Simulation summary

r2SCAN+U gives CsMnF4 [P4/n] an incompressibility of 42 GPa. As measured, CsMnF4 (P4/n) has a bulk modulus of 25 GPa (powder, 295 K, energy-dispersive X-ray diffraction under pressure).